PET-OMat-S (machine-learned potential) run on orthorhombic ordered Mg₂.₅Zn₀.₅N₂ (Pmmn), As-on-N substitution (As_N) (6-fold site), 1-in-16 replacement finished: substitutional energy = 1.49 eV
r2SCAN run on wolframite-type indium vanadate (P2/c) finished: cell volume per atom = 11.0 Å³/atom [lab value: InVO4 (Cmcm): volume 13.53 Å³/atom (diffraction)]